DFT results

Task: estimate the HSE06 hybrid DFT result for Sc2Pd2PBiO2 (P4mm).
Answer: theoretical band gap Eg 0.00 eV

Q: What does MS1 give for NaRuF6 (No. 148) (+1% biaxial strain in the (0001) plane, other dimensions held)?
A: The theoretical band gap Eg is 1.94 eV.

Task: estimate the HSE06 hybrid DFT result for LuSbSe (No. 139).
Answer: theoretical band gap Eg 0.00 eV

Q: What does B3PW91 give for MoO3 (molybdenum(VI) oxide) (No. 130)?
A: The theoretical band gap Eg is 1.73 eV.
As measured, MoO3 (Pnma) has an optical gap of 3.05 eV (approximate).

Q: What does HSE06 hybrid DFT give for ScGeSbSe4 (R3m)?
A: The theoretical band gap Eg is 0.47 eV.

Task: estimate the HSE06 hybrid DFT result for CaBi2SnO6 (No. 146) (+1% uniaxial strain along [11-20]).
Answer: theoretical band gap Eg 4.44 eV

Task: estimate the N12-SX result for CuAu-ordered copper aluminum sulfide.
Answer: theoretical band gap Eg 2.94 eV
Experimentally, CuAlS2 (chalcopyrite, I-42d) has a band gap of 3.5 eV (direct).

Task: estimate the DSH result for ordered PbS0.5Se0.5 (No. 141) (at 1 GPa).
Answer: theoretical band gap Eg 0.49 eV
When PbS0.5Se0.5 (alloy, Fm-3m) at ambient pressure is measured, the band gap is 0.33 eV (300 K).

Task: estimate the DFT-LDA result for La2ZnO2 (I4/mmm).
Answer: theoretical band gap Eg 0.00 eV

Q: What does TASK give for monoclinic indium tantalate (-1% uniaxial strain along [010])?
A: The theoretical band gap Eg is 4.96 eV.

Q: What does HSE06 hybrid DFT give for Rb4AuBr3 (No. 65)?
A: The theoretical band gap Eg is 3.89 eV.

Task: estimate the r2SCAN+D3(BJ) result for Ga2B4As3Sb3 (P3m1) (+2% biaxial strain in the (0001) plane).
Answer: theoretical band gap Eg 0.21 eV